When rubidium tantalate (No. 160) is calculated with r2SCAN meta-GGA, the mean atomic volume is 13.3 A^3/atom. In the lab, RbTaO3 (C2/m) shows a volume of 16.53 Å³/atom (diffraction). When Ge(TeO3)2 (No. 14) is calculated with GGA-PBE, the mean atomic volume is 15.9 A^3/atom. When Ge(TeO3)2 (P21/c) is measured, the volume is 14.81 Å³/atom (293 K, diffraction). We ran r2SCAN+rVV10 on Li4CuAlSe4 (P21) and found that its mean atomic volume is 18.5 A^3/atom. When Bi2CdSe4 (Fd-3m) is calculated with r2SCAN+rVV10, the mean atomic volume is 30.1 A^3/atom.